First-principles data

1. AlSe (aluminium monoselenide), two-dimensional (2D) nanosheet, +1.5% uniaxial strain along a shortest lattice vector: r²SCAN electron affinity (EA) 3.42 eV
2. ordered Ba0.8Ca0.2O (I4/mmm): WC ΔH_f -2.86 eV/atom
3. Mo1 O6 Re1 (P4/mbm): r²SCAN ΔH_f -1.86 eV/atom
4. Hg5Se2Te3 (I-4m2), on the lattice of Cd5Se2Te3: GGA-PBEsol lowest zone-center optical phonon frequency (negative if imaginary) 14.27 cm⁻¹
5. Cr1 Mo7 N8 (P3m1), +1.2% biaxial strain in the (0001) plane: SevenNet-l3i5 (machine-learned potential) ΔE vs. the undeformed cell 3.769 meV/atom, direction-averaged in-plane stress σ_ip (positive for tension) 4.945 GPa
6. In3Ga2AlN6 (P3m1): GGA-PBE hole effective mass (harmonic mean over directions) 0.279 m_0
7. Cr3 Dy1 Mg2 S8 (R-3m): GGA-PBE cell length a 7.349 Å, c 18.23 Å
8. ordered Hf0.75Ti0.25N (Pm-3m), +1.5% biaxial strain in the (001) plane: r²SCAN mass density 11.70 g/cm^3, nearest-neighbor distance averaged over all atoms 2.214 Å, shortest Hf–neighbor distance in the first coordination shell 2.214 Å, longest Hf bond length in the first coordination shell 2.263 Å, lattice strain perpendicular to the (001) planes -0.721 %
9. Au2AgInSn4 (P2/m): PET-OMat-S (machine-learned potential) compression modulus 49 GPa
10. ordered Ge0.25Si0.75O2 (C2/m), -1.5% biaxial strain in the (100) plane: rigid-ion Morse (force field) ΔE vs. the undeformed cell 7.488 meV/atom, direction-averaged in-plane stress σ_ip (positive for tension) -9.373 GPa
11. LiAlBr4 (lithium aluminum tetrabromide) (Cmmm): PBE+D3(BJ) ΔH_f -1.41 eV/atom
12. Ba3ZrHf2O9 (P4/mmm), -1.5% uniaxial strain along [001]: PET-MAD-S 1.6+D3(BJ) (machine-learned potential) ΔE vs. the undeformed cell 3.364 meV/atom, uniaxial stress σ (positive in tension) -5.009 GPa
13. Pb2CGe (P3m1): LDA+SOC (remark: doubtful: it includes the strain energy of another functional's geometry) ΔH_f 1.13 eV/atom
14. Bi1 Na1 O6 Sr3 (R-3c), +1.2% uniaxial strain along [1-100]: MACE-MPA-0 (machine-learned potential) ΔE vs. the undeformed cell 0.625 meV/atom, uniaxial stress σ (positive in tension) 1.039 GPa
15. ordered Sr0.5Ca0.5ZrO3 (P4/mmm): GGA-PBEsol calculated lowest direct bandgap 3.557 eV
16. Br5 Cl1 Fe1 Mg2 (P3m1): HSE maximum atom-resolved spin moment 3.678 Bohr magnetons
17. Ga3 O6 Sc1 (Cm): GGA-PBE mass density 5.249 g/cm^3, nearest-neighbor distance averaged over all atoms 1.935 Å, cell length a 11.35 Å, b lattice parameter 3.107 Å, c 6.541 Å, β (conventional cell) 106.1 °
18. ordered WS1.75Se0.25 (P3m1), +1.8% shear strain between [1-100] and [0001]: SevenNet-l3i5+D3(BJ) (machine-learned potential) ΔE vs. the undeformed cell 0.178 meV/atom, shear stress τ 0.173 GPa
19. MnS (manganese monosulfide) (P63/mmc), at 15 GPa: GGA-PBEsol calculated electronic band gap 0.00 eV
20. 4H-carborundum, -2.4% biaxial strain in the (0001) plane: r²SCAN ΔE vs. the undeformed cell 24.67 meV/atom, direction-averaged in-plane stress σ_ip (positive for tension) -16.50 GPa
21. InGa3AlN5 (Cm): GGA-PBE cell length a 10.84 Å, b lattice parameter 3.256 Å, c 8.006 Å, mass density 5.689 g/cm^3, nearest-neighbor distance averaged over all atoms 1.959 Å, β (conventional cell) 119.5 °
22. CuPt-ordered InAs0.5Sb0.5: AM05 calculated electronic band gap 0.00 eV [experiment: InAs0.5Sb0.5 (alloy, zinc blende, F-43m): band gap = 0.11 eV (film, 5 K, magneto-infrared transmission)]
23. B2 caesium chloride, +1.5% biaxial strain in the (111) plane: r²SCAN calculated electronic band gap 5.89 eV [experiment: unstrained CsCl (CsCl type, Pm-3m): band gap = 8.3 eV (mostly low-temperature values)]
24. Cd1 Pb2 S2 Se1 (P3m1): GW (G0W0@PBE) calculated lowest direct bandgap 1.145 eV